Compound, Symmetry, Case, observed, Theory, Remark, Calculated direct band gap [eV]
SnPb₂SSe₂, Imm2, "(100) surface plane, 8.5 Å film", -, HSEsol, -, 1.541
ZrRb₂Br₆, Fm3̄m, "(111) surface plane, 18.4 Å film", -, GW (G0W0@r2SCAN), -, 5.558
PdK₂S₂, Immm, "(100) surface plane, 10.8 Å film", -, r2SCAN+D3(BJ), -, 0.791
bismuth triselenide, R3̄c, "(0001) surface plane, 13.0 Å film", "bulk Bi2Se3 (tetradymite, R-3m): band gap 0.27 eV (298 K)", HSEsol, -, 1.511
AlBP₂, Pmn2₁, -, -, HSE06, -, 1.307
InGaSSe, P3m1, -, -, PBEsol+D3(BJ), -, 0.686
AgScF₄, P2₁/c, "(010) surface plane, 12.9 Å film", -, HISS, -, 5.316
zinc metagermanate, Pnma, "(100) surface plane, 10.1 Å film", -, HSE12s, -, 3.797
PtTlAsO₆, P312, "(112̄0) surface plane, 7.6 Å film", -, PBEsol, doubtful: the gap is so narrow that the bands may be crossed or inverted, 0.089
ZnV2O6, Amm2, "(110) surface, 7.4 Å film", "bulk ZnV2O6 (C2/m): smallest direct gap 2.6 eV (powder, diffuse reflectance)", HISS, -, 4.432
potassium tribromide, R3̄m, -, -, HISS, -, 4.048
Hg₃STe₂, Cmc2₁, "(100) surface plane, 6.7 Å film", -, HSE03, -, 1.712
HgRbSbSe₃, P2₁/c, "(001) surface plane, 4.2 Å film", -, HSE06, -, 1.945
MgPb2SnSe4, C2/m, "(010) surface, 10.4 Å film", -, HSE12, -, 1.049
Li₂SeI₆, R3̄, -, -, rVV10, -, 1.331
Y₂CN₂O₂, P3̄m1, -, -, r²SCAN, -, 4.383